Computed values

| Formula | Symmetry | Case | experimental value | Method | V/N [Å³ per atom] |
|---|---|---|---|---|---|
| Co₄ZnGaN₂ | P6̄m2, no. 187 | - | - | r²SCAN+rVV10 | 10 |
| CS₂ | P4₂/mnm, no. 136 | - | - | rVV10 | 26 |
| Cs2RbFeF6 | I4/m | spins alternating (101) planes | - | GGA-PBEsol | 19 |
| SmO₂ | C2/m, no. 12 | - | - | GGA-PBEsol | 13 |
| Cs2RbBiF6 | Fm-3m | - | volume 22.96 Å³/atom (diffraction) | HSE | 24 |
| Sr₂Mg₂ZnIn₃Si₄ | Cm, no. 8 | - | - | HSE | 23 |
| SrLu2HfO6 | R-3 | -1% biaxial strain in the (0001) plane | - | GGA-PBEsol | 15 |
| Cu₃N | Pm3̄m, no. 221 | - | volume 13.87 Å³/atom (diffraction) | GGA-PBEsol | 13 |
| P | R3̄m, no. 166 | +2.4% uniaxial strain along [0001] | unstrained P (Cmce): volume 19.03 Å³/atom (293 K, diffraction) | PET-OMAD-S+D3(BJ) (machine-learned potential) | 20 |
| Pb₃ZnTe₄ | P4̄3m, no. 215 | - | - | r²SCAN | 43 |
| TiCu3Al8 | C222 | - | - | r²SCAN | 15 |
| CoPd₅ | R32, no. 155 | at 12 GPa | - | PET-OMat-S (machine-learned potential) | 14 |
| α-KrF₂ | - | - | - | rev-vdW-DF2 | 19 |
| Ir₂NiCu₂Al₅ | Cm, no. 8 | -1.5% biaxial strain in the (010) plane | - | r²SCAN | 14 |
| HfGeO₄ | Cmmm, no. 65 | -3.6% biaxial strain in the (100) plane | unstrained HfGeO4 (I41/a): volume 10.34 Å³/atom (diffraction) | LAK | 11 |
| GaScN₂ | P3̄m1, no. 164 | - | - | r²SCAN+D3(BJ) | 12 |
| WIrO₄ | Cmmm, no. 65 | - | - | GGA-PBEsol | 11 |
| Ge₂H₁₂B₂N₂ | P2₁/c, no. 14 | - | - | rVV10 | 10 |
| C2Br6Zn | P21/c | at 2 GPa | - | HSE06+D3 | 26 |
| PbMgSSe | R3m | at 4 GPa | - | r²SCAN | 22 |
| CsInCuSe₂ | Cmme, no. 67 | - | - | GGA-PBEsol | 30 |
| MnP-type MoAs | - | - | - | PET-OMAD-S (machine-learned potential) | 16 |
| NiIr₂Cu₃ | Pmmm, no. 47 | - | - | r²SCAN | 12 |
| BaAl₄ | I4/mmm, no. 139 | +1.5% biaxial strain in the (001) plane | - | PBEsol+D3 | 23 |